Computed values

Task: estimate the HSE06 result for Ba1 Fe2 Se3 (space group Pnma).
Answer: spin magnetic moment of Fe 3.42 Bohr magnetons
In the lab, Ba1 Fe2 Se3 (Pnma) shows an ordered moment of 2.8 μB (orthorhombic Pnma, powder, for Fe, neutron scattering).

Q: What does r2SCAN give for beta-FeB (space group Pnma)?
A: The spin magnetic moment of Fe is 2.19 Bohr magnetons.
When FeB (Pnma) is measured, the ordered moment is 1.1 μB (for Fe, 4 K, magnetisation).